rhombohedral BiSbSeTe$_{2}$ (R3m, rhombohedral) (+3.6% biaxial strain parallel to (0001)) was studied in PBEsol+D3(BJ), where its mean atomic volume equals 30.6 Å³/atom.

An atomically thin sheet of VAsBr (biaxially strained in plane by +3%) was studied in PBE (remark: doubtful: the smearing may have much effect on the result), where its net spin moment equals 0.21 μ_B/atom.

A sheet of WMoSe4 was studied in PW91 (remark: doubtful: it includes the strain energy of another functional's geometry), where its formation energy from the elements equals -0.48 eV per atom.

tetragonal ZrAgZnC$_{2}$ (I$\bar{4}$m2, tetragonal) (-0.8% biaxial strain parallel to (001)) was studied in PBE, where its minimum optical phonon frequency ω$_{min}$ at the Γ point (imaginary modes negative) equals 25.17 1/cm.

Within vdW-DF-cx, zincblende gallium(III) nitride (F$\bar{4}$3m, cubic) is found to have a G$_{VRH}$ of 105.0 GPa, a Hill-averaged Young's modulus of 265.1 GPa, a C11 of 267.1 GPa, a C12 of 145.6 GPa and a C44 of 151.4 GPa. Experiment gives it a C11 of 285 GPa (4.7 K, picosecond acoustics). Experiment gives GaN (F-43m) a Young's modulus of 293 GPa (film, Berkovich nanoindentation), a C12 of 149 GPa (film, 515 nm, 295 K, surface Brillouin scattering) and a C44 of 157.7 GPa (film, 515 nm, 295 K, surface Brillouin scattering). Experiment gives GaN (P63mc) a shear modulus of 123 GPa (isotropic average of measured elastic constants).

Within MACE-MPA-0 (machine-learned potential), an atomically thin sheet of tungsten disulphide (WS$_{2}$) (uniaxially strained by +3% along a shortest lattice vector) (remark: without LO-TO splitting) is found to have a maximum zone-center phonon frequency (no LO-TO splitting) of 413 1/cm.

Within PBEsol, hexagonal In$_{2}$GaAlO$_{6}$ (P$\bar{6}$m2, hexagonal) (remark: without LO-TO splitting) is found to have a maximum zone-center phonon frequency (no LO-TO splitting) of 717 1/cm.

monoclinic ordered Ge$_{0.125}$Si$_{0.875}$ (Cm, monoclinic) (at a pressure of 2 GPa) was studied in r2SCAN, where its mean atomic volume equals 20.0 Å³/atom.

Within PET-OMat-S (machine-learned potential), orthorhombic ordered W$_{0.25}$Mo$_{0.75}$Te$_{2}$ (Imm2, orthorhombic) (remark: doubtful: it includes the strain energy of another functional's geometry) is found to have a formation energy from the elements of -0.22 eV per atom.

Within PBE+U, orthorhombic Lu$_{3}$CoO$_{6}$ (Cmc2$_{1}$, orthorhombic) is found to have a mean atomic volume of 12.5 Å³/atom.

An atomically thin sheet of MnBi$_{2}$S$_{4}$ (biaxially strained in plane by -0.5%) was studied in PBEsol, where its ionization energy equals 5.47 eV.

cubic CaCdCo$_{4}$O$_{8}$ (F$\bar{4}$3m, cubic) (+2% biaxial strain parallel to (001)) was studied in PBE, where its mean atomic volume equals 10.9 Å³/atom.